Simulation summary

Formula & Space group & Case & experimental value & Theory & Remark & Result \\
\hline
Pt2CsSe3 & R-3m & under 2 GPa & - & GGA-PBE & - & length of lattice vector a 7.467 Å; c 20.69 Å; mass per unit volume 7.578 g/cm3; ⟨dNN⟩ 2.647 Å; shortest Pt–X distance (X in the first shell) 2.463 Å; longest Pt bond length in the first coordination shell 2.540 Å \\
ordered Si0.5Ge0.375Sn0.125 & Pm & biaxially strained by -1.5% in the (100) plane & - & PET-MAD-S 1.6 (machine-learned potential) & - & strain energy Es 5.457 meV atom⁻¹; average in-plane stress (tensile positive) -2.672 GPa \\
GeSiCSn & P3m1 & - & - & GGA-PBEsol & - & length of lattice vector a 3.269 Å; c 22.53 Å; mass per unit volume 5.529 g/cm3; ⟨dNN⟩ 2.206 Å \\
ordered GaTe0.5Se0.5 & R3m & - & - & PET-OMAD-S+D3(BJ) (machine-learned potential) & - & bulk modulus B0 37 GPa \\
Al3PBiSb & P3m1 & - & - & PET-OMat-S (machine-learned potential) & - & frequency of the lowest Γ-point optical mode (negative values denote imaginary frequencies) 38.37 cm-1 \\
CrPdAsO4 & C2/c & - & - & r²SCAN & - & largest local magnetic moment (spin contribution) 3.690 μ_B \\
cubic germanium telluride & - & - & volume = 27.27 Å³/atom (diffraction) & GGA-PBEsol & - & volume 25.7 Å³/atom \\
Al3GaB2N6 & P3m1 & - & - & PET-MAD-S 1.6 (machine-learned potential) & - & ΔHf -1.08 eV atom⁻¹ \\
ordered Ba0.5Ca0.5Al4 & Cmmm & - & - & MACE-MPA-0 (machine-learned potential) & - & frequency of the lowest Γ-point optical mode (negative values denote imaginary frequencies) 78.07 cm-1 \\
ordered In0.75Ga0.25S & - & 2D sheet, in-plane strain: -0.5%, biaxial & - & HSE03 & - & calculated bandgap energy 2.74 eV \\
Mg2SSe & P4/mmm & +1.5% uniaxial strain along [110] & - & WC & - & hole conductivity effective mass (directional harmonic mean) 0.399 m0 \\
ordered GaSb0.75P0.25 & P-43m & - & - & r2SCAN+D3(BJ) & - & ΔHf -0.23 eV atom⁻¹ \\
tantalum arsenide (TaAs) & I41md & - & - & SevenNet-l3i5 (machine-learned potential) & - & elastic modulus C44 72.47 GPa; VRH Poisson's ratio 0.330; longitudinal sound velocity vl (polycrystalline) 4.877 km/s; polycrystalline transverse sound velocity 2.455 km/s; elastic Debye temperature θD 314.6 K \\
Ca3BN2Br3 & R32 & biaxially strained by +3% in the (0001) plane & - & r²SCAN & - & length of lattice vector a 16.50 Å; c 11.77 Å; mass per unit volume 2.862 g/cm3; ⟨dNN⟩ 2.230 Å; shortest Ca–X distance (X in the first shell) 2.322 Å; longest Ca bond length in the first coordination shell 2.378 Å \\
Ge2BiGa3S8 & C222 & - & - & GGA-PBE & - & volume 20.7 Å³/atom \\
Al4As2NSb & Pm & - & - & PET-OMat-S (machine-learned potential) & without LO-TO splitting & maximum zone-center phonon frequency (no LO-TO splitting) 597 cm-1 \\
delta-titanium nitride & - & uniaxial strain ε = +2% along [001] & - & PW91 & without LO-TO splitting & maximum zone-center phonon frequency (no LO-TO splitting) 512 cm-1 \\
W3S5Se & - & 2D sheet, uniaxial strain of +0.75% parallel to the shortest primitive vector & - & GGA-PBE & doubtful & IP 5.45 eV \\
polar orthorhombic zirconia & - & - & volume = 11.28 Å³/atom (diffraction) & MACE-MPA-0 (machine-learned potential) & - & volume 11.8 Å³/atom \\
Rh4IrGd2B4 & Fmmm & - & - & PBE+U & - & ΔHf -0.71 eV atom⁻¹ \\
theta-tantalum nitride & P-6m2 & - & - & PW91 & doubtful: it includes the strain energy of another functional's geometry & total-energy difference E − E_P-62m 40.61 meV atom⁻¹ \\
SnO2 & P42/nmc & - & SnO2 (P42/mnm): band gap = 3.54 eV & HSE & - & calculated bandgap energy 2.16 eV \\
Hg2STe & R-3m & at 3 GPa & - & PW91 & doubtful: it includes the strain energy of another functional's geometry & enthalpy relative to the P4/nmm phase 6.57 meV atom⁻¹ \\
Pd8PI & P-4 & +1% uniaxial strain along [110] & - & GGA-PBE & - & density of states within about 0.2 eV of the Fermi energy 0.480 states/eV per atom; strain energy Es 0.524 meV atom⁻¹; uniaxial stress (tension positive) 1.024 GPa \\